Calculated properties

r²SCAN run on W2Rh9Pt in P4/mmm finished: 450 nm reflectance = 70 %, 550 nm reflectance = 70 %, 633 nm reflectance = 73 %, 650 nm reflectance = 73 %
r²SCAN run on MgHf2Nb in P4/mmm finished: electric field gradient (EFG) V_zz at magnesium nuclei = -0.56 ×10²¹ V/m², η_Q(Mg) = 0.00, magnitude of C_Q(Mg) = 2.68 MHz, highest ν_NQR(Mg) = 0.803 MHz, electric field gradient (EFG) V_zz at hafnium nuclei = 8.82 ×10²¹ V/m², η_Q(Hf) = 0.00
r²SCAN run on Hf2MnAl3 in R-3m finished: number of 5d electrons per hafnium atom in filled states = 3.1, band center ε_5d − E_F of occupied Hf states = -1.80 eV, number of 3d electrons per manganese atom in filled states = 5.7, band center ε_3d − E_F of occupied Mn states = -2.62 eV, number of 3p electrons per aluminum atom in filled states = 2.4, band center ε_3p − E_F of occupied Al states = -3.40 eV
r2SCAN+rVV10 run on BaMg2Bi2 in P-3m1 finished: electric field gradient (EFG) V_zz at barium nuclei = -1.88 ×10²¹ V/m², η_Q(Ba) = 0.00, magnitude of C_Q(Ba) = 10.7 MHz, highest ν_NQR(Ba) = 5.37 MHz, electric field gradient (EFG) V_zz at magnesium nuclei = -0.119 ×10²¹ V/m², η_Q(Mg) = 0.00
r²SCAN run on HfSi2 in Fddd finished: free-carrier plasma energy without interband screening = 5.90 eV, minimum unscreened plasma energy over polarizations = 5.56 eV, lowest plasmon excitation energy = 19.41 eV, total solar absorptance of an opaque surface = 43 %, visible light transmission (VLT) through a 10 nm film = 19 %, spectral extent of optical hyperbolicity = 0.00 eV [expt.: HfSi2 (Cmcm): plasma energy = 1.5 eV (Drude parameters from optical data collated by Nava et al.)]
r²SCAN run on Pr5As2O10Cl in C2/m finished: average volume of praseodymium atoms by Bader partitioning = 17.8 Å^3, average volume of arsenic atoms by Bader partitioning = 15.0 Å^3, average volume of oxygen atoms by Bader partitioning = 14.7 Å^3, average volume of chlorine atoms by Bader partitioning = 29.5 Å^3
r²SCAN run on Ca2PdPt3Ga4 in P-4m2 finished: number of 4d electrons per palladium atom in filled states = 9.3, band center ε_4d − E_F of occupied Pd states = -3.55 eV, number of 5d electrons per platinum atom in filled states = 9.1, band center ε_5d − E_F of occupied Pt states = -3.72 eV, number of 4s electrons per gallium atom in filled states = 1.3, band center ε_4s − E_F of occupied Ga states = -6.83 eV
r²SCAN run on LaScCo4B4 in P4/mmm finished: free-carrier plasma energy without interband screening = 2.94 eV, minimum unscreened plasma energy over polarizations = 2.84 eV, lowest plasmon excitation energy = 14.44 eV, total solar absorptance of an opaque surface = 44 %, visible light transmission (VLT) through a 10 nm film = 27 %, spectral extent of optical hyperbolicity = 0.00 eV